DFT results

Q: What does HSE06@PBE give for an atomically thin sheet of trigonal WSeTe (P-3m1, #164) (3-layer stack) (remark: doubtful)?
A: The electron affinity is 3.44 eV.

Task: estimate the PET-OMAD-S (machine-learned potential) result for a rock salt RbH(001) slab (film thickness 11.9 Å).
Answer: surface energy 0.13 J/m2

Task: estimate the GGA-PBE result for N substituting for C in Y2CH2 (P-3m1) (1 in 6) (remark: doubtful: it includes the strain energy of another functional's geometry).
Answer: substitution energy -2.87 eV

Task: estimate the GGA-PBE result for Ga substituting for Zn in trigonal Cd2ZnS3 (P3m1, #156) (substitution level 1/4).
Answer: lattice constant a 4.098 Å, lattice constant c 10.04 Å, mean distance from the doped site to its 4 nearest neighbours 2.490 Å and change in volume per atom 1.792 %

Q: What does GGA-PBE give for neutral interstitial Al in monoclinic GaAlS3 (C2/m, #12) (30-atom supercell)?
A: The largest shift of a host atom is 2.027 Å.

Task: estimate the r²SCAN result for a monoclinic YGaAl2N4(010) slab (C2/m, #12) (film thickness 6.1 Å) (remark: doubtful: the cells may differ in a second way, such as a distortion that only some of them made, so their differences needn't come from the stated change).
Answer: ionization energy 3.81 eV

Q: What does optB88-vdW give for a trigonal PbSiGe2(11-20) slab (P3m1, #156) (film thickness 8.3 Å)?
A: The ionization energy is 4.41 eV.

Q: What does WC give for the neutral O vacancy (next to 1 Ge, 1 Si and 1 Sn) in monoclinic ordered Sn0.25Ge0.25Si0.5O2 (C2/m, #12) (36-atom cell, μi = μi(pure element)) (remark: doubtful: it includes the strain energy of another functional's geometry)?
A: The defect formation energy is 3.61 eV.

Task: estimate the AM05 result for the (110) surface of GeNiSi (F-43m) (9.9 Å film) (remark: doubtful: it includes the strain energy of another functional's geometry).
Answer: surface energy 1.22 J/m2

Task: estimate the GGA-PBEsol result for a neutral S-on-Zn antisite in zinc-blende ZnS (F-43m) (32-atom cell, Zn-rich).
Answer: defect formation energy 5.47 eV

Q: What does r²SCAN give for Sn substituting for P in hexagonal SrCuP (P6_3/mmc, #194) (substitution level 1/8)?
A: The lattice constant a is 4.142 Å, the lattice constant c is 8.671 Å, the mean distance from the doped site to its 3 nearest neighbours is 2.552 Å and the change in volume per atom is 3.767 %.

Q: What does GGA-PBE give for neutral antisite Ru on the Nb sublattice in L12 NbRu3 (supercell of 32 atoms, under niobium-rich conditions)?
A: The defect formation energy is 1.33 eV.

In the lab, GaP (P63mc) shows a band gap of 2.19 eV (nanostructure, film, 10 K, photoluminescence excitation).
Q: What does HSE06@PBE give for a 2H-GaP(10-10) slab (film thickness 10.1 Å)?
A: The theoretical smallest direct gap is 2.296 eV.

Task: estimate the MACE-MPA-0+D3(BJ) (machine-learned potential) result for a neutral Cu interstitial defect in trigonal ordered WS1.5Se0.5 (P3m1, #156) (24-atom supercell at +1% equibiaxial strain parallel to (0001), pure elements as reservoirs).
Answer: defect formation energy 0.65 eV

Q: What does revPBE+D3(BJ) give for the neutral In vacancy in rhombohedral ordered In0.25Ga0.75P (R3m, #160) (32-atom supercell) (remark: doubtful: the moment doesn't fit the electron count, so bands are partly filled on this k-mesh)?
A: The net spin moment of the cell is 0.626 μB and the largest spin moment on one atom is 0.333 μB.

Task: estimate the GGA-PBE result for Sn substituting for Ga in cubic LiPtGa2 (Fm-3m, #225) (substitution level 1/16) (remark: doubtful: it includes the strain energy of another functional's geometry).
Answer: substitution energy 0.68 eV

Task: estimate the GGA-PBEsol result for a hexagonal NiAl7(11-20) slab (P-6m2, #187) (film thickness 7.1 Å).
Answer: surface energy 1.16 J/m2

Task: estimate the LAK result for an atomically thin sheet of rhombohedral BiSbSeTe2 (R3m, #160) (2-layer stack) (remark: doubtful: differences from other cells or methods may come from unequal k-meshes, smearings or other settings).
Answer: mean electron mass 0.11 m_e

Q: What does GGA-PBE give for a tetragonal VNbO4(100) slab (I-4m2, #119) (film thickness 3.9 Å)?
A: The work function is 4.52 eV.

Task: estimate the HSE result for hexagonal Mg2ZnO3 (P-6m2, #187).
Answer: theoretical widest gap near the Fermi level 3.654 eV and theoretical gap between filled and empty levels 3.654 eV

Task: estimate the GGA-PBEsol result for monoclinic KY2AgO4 (C2/m, #12).
Answer: lowest optical phonon at the zone centre (negative if imaginary) -32.40 cm⁻¹

Q: What does GGA-PBEsol give for a thin (100)-oriented layer of WO2 (t ≈ 10 Å, outermost O atoms replaced with Se)?
A: The work function is 4.07 eV.

Q: What does GGA-PBEsol give for the (100) surface of gamma''-NbNi3 (I4/mmm) (7.2 Å film)?
A: The work function is 4.63 eV.

Task: estimate the GGA-PBE result for Ag4Br3Cl (Pm-3m).
Answer: volume 24.2 Å³/atom

Q: What does GGA-PBE give for neutral antisite Ti on the Sr sublattice in cubic SrTiO3 (Pm-3m, #221) (40-atom supercell)?
A: The mean outward shift of the defect site's first shell of neighbours is -0.044 Å and the largest shift of a host atom is 0.044 Å.

Task: estimate the CHGNet 0.3.0 (machine-learned potential) result for a monoclinic Al6As2PSb3(010) slab (Cm, #8) (film thickness 12.5 Å).
Answer: surface energy 0.34 J/m2

Task: estimate the GGA-PBE result for cubic Al3Co (Pm-3m, #221).
Answer: density of states within about 0.4 eV of the Fermi level 0.378 states/eV per atom

Task: estimate the GGA-PBE result for a monoclinic Pb2SnS2Se(010) slab (Cm, #8) (film thickness 4.3 Å).
Answer: electron affinity 3.20 eV

Measurements on ZrN (Fm-3m) find a work function of 3.9 eV.
Q: What does GGA-PBE give for a B1 ZrN(001) slab (film thickness 13.7 Å)?
A: The work function is 2.31 eV.

Q: What does PBE+D3(BJ) give for monoclinic TaWS4 (Cm, #8)?
A: The lattice constant a is 12.04 Å, the lattice constant b is 3.227 Å, the lattice constant c is 11.21 Å, the density is 7.610 g/cm³, the mean distance to the nearest neighbour is 2.427 Å and the β of the conventional cell is 99.03 °.

Experiment gives InSbSe3 (Pnma) a band gap of 0.92 eV (optical measurement).
Task: estimate the HSE result for monoclinic InSbSe3 (C2/m, #12).
Answer: theoretical band gap 0.00 eV

Task: estimate the PBE+D3(BJ) result for an atomically thin sheet of monoclinic GaAsP2 (Cm, #8) (2-layer stack).
Answer: cleavage energy 0.99 J/m2